We ran DFT-r2SCAN on trigonal Ge2 Sb1 Sc1 Se5 (P3m1) (remark: doubtful: it includes the strain energy of another functional's geometry) and found that its formation energy per atom is -0.67 eV/atom. When tetragonal C2 Hf1 Ta1 (P4/mmm) is calculated with revPBE, the formation energy per atom is -0.83 eV/atom. We ran AM05 on trigonal ordered MgS₀.₂₅Se₀.₇₅ (P3m1) and found that its formation energy per atom is -1.25 eV/atom. When monoclinic Ni1 Pt1 Ru2 (C2/m) is calculated with PET-OMat-S (machine-learned potential), the formation energy per atom is 0.10 eV/atom. When CdS (F-43m) is measured, the formation enthalpy is -147.6 kJ/mol (powder, 298 K, oxide melt drop solution calorimetry). When zinc-blende CdS (F-43m) is calculated with DFT-r2SCAN, the formation energy per atom is -0.80 eV/atom. In experiments on ZnSnAs2 (I-42d), the formation enthalpy is -0.152 eV/atom. When chalcopyrite zinc tin arsenide is calculated with DFT (LDA), the formation energy per atom is -0.09 eV/atom. When KAuRe2O8 (I-4) is calculated with DFT-PBEsol, the formation energy per atom is -1.44 eV/atom. When Ge4Si (C2/m) is calculated with r2SCAN+rVV10 (remark: doubtful: it includes the strain energy of another functional's geometry), the formation energy per atom is 0.02 eV/atom.